First-principles data

chalcopyrite MgSiP2 (space group I-42d) by HSE06 => calculated band gap E_g 2.01 eV [lab value: band gap 2.34 eV (chalcopyrite, UV-vis-NIR transmittance)]
orthorhombic Sc2LiAlGa (space group Pmc2_1) by PBEsol => calculated band gap E_g 0.00 eV
hexagonal TiCu2(10-10) (space group P6/mmm), 14.5 Å thin film by HSE06 => calculated band gap E_g 0.00 eV
Rb2WClI2Br3 (space group Fmm2) by HSE06 (remark: doubtful) => calculated band gap E_g 0.26 eV
monoclinic In4GaAs4Sb(010) (space group Cm), 8.6 Å thin film by HSE06 => calculated band gap E_g 1.50 eV
TiRhAs (space group F-43m), (110) surface, 8.2 Å film by HSE06 => calculated band gap E_g 0.63 eV
orthorhombic Cs2Ca2H2ClF3 (space group Fmmm) by HISS => calculated band gap E_g 5.66 eV
BaNiIrAs2 (space group F222) by PBEsol+DMFT => calculated band gap E_g 0.00 eV
monoclinic ZnAs2(001) (space group P2_1/c), 11.7 Å thin film by optB88-vdW => calculated band gap E_g 0.32 eV [lab value: bulk ZnAs2 (P21/c): band gap 0.92 eV]
Zr3NbPd2, (110) thin film, parent-cubic {110} orientation, thickness of about 10 Å, with replacement of the outermost palladium by platinum by HSE06 => calculated band gap E_g 0.00 eV
Na5InS4 (space group P21/m), (001) surface, 15.6 Å film by HISS => calculated band gap E_g 3.67 eV
CoPdNi4 (space group P3m1), (11-20) surface, 6.3 Å film by HSE06 => calculated band gap E_g 0.00 eV
hexagonal UHg2(11-20) (space group P6/mmm), 10.1 Å thin film by MS-B86bl => calculated band gap E_g 0.00 eV
monoclinic Ge5Se6 (space group C2/m) by HSE06 => calculated band gap E_g 0.00 eV
monoclinic Li2BaSiSTe2Se (space group Cm) by LDA => calculated band gap E_g 1.21 eV
monoclinic Ag2Zn8Ga(100) (space group C2/m), 20.1 Å thin film by HSE06 => calculated band gap E_g 0.00 eV
plumboselite (Pb3SeO5) (space group Cmc21), sheet, 2 layers by HSE06 => calculated band gap E_g 3.86 eV
HfAg3 (space group P4/nmm) by HSE06 => calculated band gap E_g 0.00 eV
monoclinic Sn2GeCl8 (space group P2_1/c) by DD-RSH-CAM+SOC => calculated band gap E_g 3.19 eV
Mg5LaY2 (space group I4/mmm), (100) surface, 7.9 Å film by HISS => calculated band gap E_g 0.00 eV
rhombohedral InAl4P4As(11-20) (space group R3m), 5.9 Å thin film by PBEsol => calculated band gap E_g 0.41 eV
monoclinic KAgCl3 (space group C2/c) by HSE06 => calculated band gap E_g 0.00 eV
hexagonal MgSc2N(11-20) (space group P6_3/mmc), 6.4 Å thin film by HSE06 => calculated band gap E_g 0.00 eV
CsCaMnCl6 (space group C2), (100) surface, 6.9 Å film by HSE12 => calculated band gap E_g 2.65 eV